{"compound": "Ta2PtGe2", "space_group": "C2/m, monoclinic", "method": "r2SCAN+SOC", "calculated Eg [eV]": 0.00}
{"compound": "SrLaAuSTe2(010) surface", "space_group": "Cmcm, orthorhombic", "system": "14.4 Å thin film", "method": "HSE", "calculated Eg [eV]": 1.32}
{"compound": "ZrTaSi", "space_group": "P-62m, hexagonal", "method": "HSE", "calculated Eg [eV]": 0.00}
{"compound": "Pt3Ga", "system": "(101) film, about 9 Å thick, with Co for the outermost Pt", "method": "PBEsol+DMFT", "calculated Eg [eV]": 0.00}
{"compound": "BaCaBiBr", "space_group": "R-3m", "system": "(10-11) surface, 4.5 Å film", "method": "optB88-vdW", "calculated Eg [eV]": 1.44}
{"compound": "Au2AgZn", "system": "slab model of the (110) surface, with a thickness of about 10 Å", "method": "HSE", "calculated Eg [eV]": 0.00}
{"compound": "Sc5TiIn6(001) surface", "space_group": "Immm, orthorhombic", "system": "6.6 Å thin film", "method": "HISS", "calculated Eg [eV]": 0.00}
{"compound": "Cu4Pd2AuSn", "space_group": "Amm2, orthorhombic", "method": "mBEEF", "calculated Eg [eV]": 0.00}
{"compound": "W4Mo5(110) surface", "space_group": "I4/mmm, tetragonal", "system": "20.0 Å thin film", "method": "HSE", "calculated Eg [eV]": 0.00}
{"compound": "cadmium sulfide (CdS)", "space_group": "R3m, rhombohedral", "system": "(11-20) slab, 8.2 Å thin film", "method": "HSE", "calculated Eg [eV]": 2.76, "lab value": "bulk CdS (hexagonal (greenockite)): band gap = 2.42 eV (direct)"}
{"compound": "RuGa2(001) surface", "space_group": "Fddd, orthorhombic", "system": "8.7 Å thin film", "method": "HSEsol", "calculated Eg [eV]": 0.00, "lab value": "bulk RuGa2 (Fddd): optical gap = 0.85 eV (298 K)"}
{"compound": "Y2PdGa(110) surface", "space_group": "P4/mmm, tetragonal", "system": "7.4 Å thin film", "method": "HISS", "calculated Eg [eV]": 0.00}
{"compound": "Ta3Nb2Te4", "space_group": "Cm, monoclinic", "method": "r²SCAN", "remark": "doubtful: it relaxed to a cell whose proportions differ from the given one's by over 8%", "calculated Eg [eV]": 0.00}
{"compound": "4H-silver(11-20) surface", "space_group": "P6_3/mmc, hexagonal", "system": "7.2 Å thin film", "method": "HSE03", "calculated Eg [eV]": 0.00, "lab value": "bulk Ag (Fm-3m): band gap = 0 eV (a metal, no gap)"}
{"compound": "Cd2Hg2MgZn5Se10", "space_group": "Pm, monoclinic", "method": "HSE", "calculated Eg [eV]": 1.24}
{"compound": "1T-hafnium ditelluride", "method": "HSE06+D3(BJ)", "calculated Eg [eV]": 0.00}
{"compound": "BaCu2InSeS3", "space_group": "Cm, monoclinic", "method": "r²SCAN", "calculated Eg [eV]": 0.00}
{"compound": "CaMg3Zn", "space_group": "P21/m", "system": "(001) surface, 7.8 Å film", "method": "r²SCAN", "calculated Eg [eV]": 0.00}
{"compound": "IrAl3(100) surface", "space_group": "P4_2/mnm, tetragonal", "system": "13.1 Å thin film", "method": "HSE", "calculated Eg [eV]": 0.00}
{"compound": "SrPt2In2", "space_group": "P2_1/m, monoclinic", "method": "optB88-vdW", "calculated Eg [eV]": 0.00}
{"compound": "Sc2RuSn", "space_group": "P4/mmm, tetragonal", "method": "HSE", "calculated Eg [eV]": 0.00}
{"compound": "lithium ytterbium oxide (LiYbO2)", "system": "slab model of the (001) surface, thickness ~7 Å, Fe replacing the outermost Yb atoms", "method": "HSE", "remark": "doubtful", "calculated Eg [eV]": 2.15}
{"compound": "InGaP2(010) surface", "space_group": "Cm, monoclinic", "system": "10.0 Å thin film", "method": "GGA-PBEsol", "calculated Eg [eV]": 0.95, "lab value": "bulk Ga0.5In0.5P (alloy, F-43m): band gap = 1.98 eV"}
{"compound": "barium digermanide (BaGe2)", "space_group": "P4_332, cubic", "method": "sX-LDA", "calculated Eg [eV]": 0.17, "lab value": "BaGe2 (orthorhombic, Pnma): band gap = 1.0 eV"}